DFT results

## Sb3GaS3Se3 (R3), on the lattice of In3GaS3Se3
HLE16 results
calculated energy band gap: 1.13 eV

## orthorhombic TaZrV2N4 (Pmm2)
HSE06 results
calculated energy band gap: 0.00 eV

## tetragonal Al6PAs3Sb2 (P-4m2)
HSE06 results
calculated energy band gap: 1.52 eV

## RbTlSn2Cl6 (R3), on the lattice of RbTlPb2Cl6
LDA results
calculated energy band gap: 2.11 eV

## half-Heusler ZrIrSb
AK13 results
calculated energy band gap: 1.50 eV
experimental value: optical gap = 1.9 eV (diffuse reflectance)

## cubic VRuAs (F-43m)
HSE06 results
calculated energy band gap: 1.16 eV

## KRhS2 (P-3m1)
vdW-DF-cx results
calculated energy band gap: 1.07 eV

## hexagonal SrZnOS (strontium zinc oxysulfide) (P63mc), in the BaZnOS lattice
PBEsol results
calculated energy band gap: 2.10 eV

## ZnGeAs2 (I-42d), on the lattice of ZnGeP2
r2SCAN results
calculated energy band gap: 1.08 eV
experimental value: unstrained ZnGeAs2 (I-42d): band gap = 1.15 eV

## NaInO2 (I-42d)
HSE06 results
remark: doubtful: it relaxed to a cell whose proportions differ from the given one's by over 8%
calculated energy band gap: 3.05 eV
experimental value: NaInO2 (R-3m): band gap = 3.9 eV (powder)

## triclinic CsPbSe3 (P-1)
DSH results
calculated energy band gap: 1.56 eV

## monoclinic ordered Mo0.75W0.25O3 (Cm), biaxial ε_∥ = -2.4%, (001) plane
HISS results
calculated energy band gap: 2.43 eV